Simulation summary

formula	symmetry	case	theory	remark	result	measured
Ag$_{2}$GeHgSeTe$_{3}$	Ama2, No. 40	-	r2SCAN	-	energy of formation -0.15 eV per atom	-
ordered Cd$_{0.25}$Hg$_{0.25}$Zn$_{0.5}$S	I$\bar{4}$2m, No. 121	+1% strain applied along the [001] axis	HSE06	-	mean transverse strain -0.385 %	-
La$_{3}$OTi	Pm$\bar{3}$m, No. 221	-	PBEsol+DMFT	-	largest lasting moment of a d shell in the paramagnet 0.671 μB; largest instantaneous moment of a d shell 1.781 μB; mass enhancement of the quasiparticles 1.342	-
Al3Se2	R-3m	-	PBEsol	-	bulk modulus 63 GPa	-
ClF$_{6}$Li	R$\bar{3}$, No. 148	-	PBEsol	-	hole mass (harmonic mean over directions) 3.984 m_e; median energy of the optical transitions 6.377 eV	-
ordered MgZr$_{0.5}$Ti$_{0.5}$O$_{3}$	R3, No. 146	-	mTASK	-	median energy of the optical transitions 8.878 eV	-
Al$_{3}$GeSc$_{2}$Si	P$\bar{1}$, No. 2	ordering with P$\bar{1}$ symmetry, 0% of pairs unlike	HSE06	doubtful: it includes the strain energy of another functional's geometry	energy of formation -0.54 eV per atom	-
LiNbO3-type magnesium titanate	R3c, No. 161	-	PBEsol	-	elastic Debye temperature 709.2 K	MgTiO3 (R-3): Debye temperature 687 K (from elastic constants, from the density and sound velocities measured by Liebermann)
Cu$_{3}$MoNi$_{3}$Ru	Aem2, No. 39	-	r2SCAN	-	energy of formation 0.18 eV per atom	-
C$_{32}$H$_{22}$O$_{2}$	P2$_{1}$/c, No. 14	-	rVV10	doubtful: the cell isn't fully relaxed	volume 9.4 Å³ per atom	volume 9.72 Å³/atom (93 K, diffraction)
Ba$_{2}$PbS$_{3}$	P$\bar{3}$m1, No. 164	-	WC	-	shear modulus (Hill average) 26.70 GPa; Young's modulus (Hill average) 68.17 GPa; elastic constant C11 84.15 GPa; elastic constant C12 28.14 GPa; elastic constant C13 40.01 GPa	-
GaAl3N2P2	P3m1	-	PBEsol+SOC	-	computed band gap 0.00 eV	-